Simulation summary

GeSiO4 (space group P63) by DFT-PBEsol → length of lattice vector a 5.087 Å, theoretical density 2.743 g cm⁻³, average nearest-neighbor distance 1.638 Å
MoPBr (space group P-6m2) by optB88-vdW → atomic volume 19.2 Å3/atom
Sn2CuAg5 (space group Pm), -1.5% axial strain in the [001] direction by DFT (LDA) → longest Cu–neighbour distance in the first coordination sphere 2.967 Å, mean strain normal to the load axis 0.662 %
AlScCu2O4 (space group C2/m), +0.5% axial strain in the [010] direction by DFT-PBE (remark: doubtful) → direction-averaged hole mass m_h (harmonic mean) 1.227 m_0
TiZrPb2O6 (space group P4/mmm) by DFT-PBEsol → atomic volume 13.1 Å3/atom
PbBr2 (space group P3m1) by DFT (LDA) → atomic volume 32.7 Å3/atom; vs experimental value: PbBr2 (Pnma): volume = 30.34 Å³/atom (diffraction)
PbHfSr2O6 (space group P4/m) by MACE-MPA-0+D3(BJ) (machine-learned potential) → shear modulus (VRH average) 77.48 GPa, Young's modulus (Voigt–Reuss–Hill average) 195.9 GPa, elastic tensor component C11 211.9 GPa, elastic tensor component C12 89.35 GPa, elastic tensor component C13 89.11 GPa, elastic tensor component C33 304.3 GPa
Mo2WTaSe8 (space group Cm), +0.75% axial strain in the [001] direction by PBE+D3(BJ) → atomic volume 20.2 Å3/atom